Simulation summary

Cd₃Ag₃Al₂ (P6̄2m)
functional: r²SCAN
density: 7.606 g/cm³
mean distance to the nearest neighbour: 2.743 Å
lattice constant a: 7.894 Å
mean distance from the Cd site to its 12 nearest neighbours: 3.006 Å

Ba₄SnGe₃O₁₂ (P1)
functional: r²SCAN
density: 5.140 g/cm³
mean distance to the nearest neighbour: 1.953 Å
lattice constant a: 4.534 Å
lattice constant b: 5.859 Å
lattice constant c: 13.11 Å
mean distance from Ge to its 4 nearest neighbours: 1.768 Å

MgAgAl (Cmcm)
functional: r²SCAN
density: 4.763 g/cm³
mean distance to the nearest neighbour: 2.725 Å
lattice constant a: 4.343 Å
lattice constant b: 9.754 Å
lattice constant c: 5.240 Å
mean distance from the Ag site to its 11 nearest neighbours: 2.856 Å

LaPtBiO₆ (P312)
functional: r²SCAN
density: 8.056 g/cm³
mean distance to the nearest neighbour: 2.066 Å
lattice constant a: 5.424 Å
lattice constant c: 5.169 Å
mean distance from the Bi site to its 6 nearest neighbours: 2.134 Å

SbSe₂S₃F (P1)
functional: rVV10
density: 3.768 g/cm³
mean distance to the nearest neighbour: 2.162 Å
lattice constant a: 4.245 Å
lattice constant b: 4.821 Å
lattice constant c: 9.044 Å
mean distance from the Sb site to its first shell of neighbours: 2.069 Å

CuAgCdGeS₂Te₂ (P1)
functional: HSE06
density: 5.460 g/cm³
mean distance to the nearest neighbour: 2.430 Å
lattice constant a: 5.947 Å
lattice constant b: 5.950 Å
lattice constant c: 7.055 Å
mean distance from Cu to its 2 nearest neighbours: 2.323 Å

W₅TaN₆ (P3m1)
functional: PBEsol
density: 13.96 g/cm³
mean distance to the nearest neighbour: 1.977 Å
lattice constant a: 2.924 Å
lattice constant c: 19.03 Å
mean distance from the Ta site to its 4 nearest neighbours: 2.056 Å

Sr3Sc4O9 (R-3)
functional: HSE06
density: 4.463 g/cm³
mean distance to the nearest neighbour: 2.155 Å
lattice constant a: 5.664 Å
lattice constant c: 23.57 Å
mean distance from the Sr site to its first shell of neighbours: 2.761 Å

CaMgLuWO₆ (Cm)
functional: r²SCAN
density: 7.077 g/cm³
mean distance to the nearest neighbour: 2.025 Å
lattice constant a: 9.414 Å
lattice constant b: 5.768 Å
lattice constant c: 5.420 Å
β of the conventional cell: 124.1 °

Pt3Si (Pm-3m)
functional: r²SCAN
density: 17.44 g/cm³
mean distance to the nearest neighbour: 2.744 Å
lattice constant a: 3.880 Å
mean distance from the Pt site to its 12 nearest neighbours: 2.744 Å
observed: Pt3Si (α, low-temperature, GePt3 type, C2/m): density 17.56 g/cm³; Pt3Si (Pm-3m): a = 3.88 Å (nanostructure, electron diffraction and microdiffraction)

Y₂CuZnBi₂O₂ (P4̄m2)
functional: r²SCAN
density: 7.873 g/cm³
mean distance to the nearest neighbour: 2.501 Å
lattice constant a: 3.985 Å
lattice constant c: 10.05 Å
mean distance from the Bi site to its 4 nearest neighbours: 2.746 Å

Mg2SnGe2O8 (C2/m)
functional: r²SCAN
density: 5.154 g/cm³
mean distance to the nearest neighbour: 1.937 Å
lattice constant a: 10.42 Å
lattice constant b: 5.760 Å
lattice constant c: 5.061 Å
β of the conventional cell: 110.9 °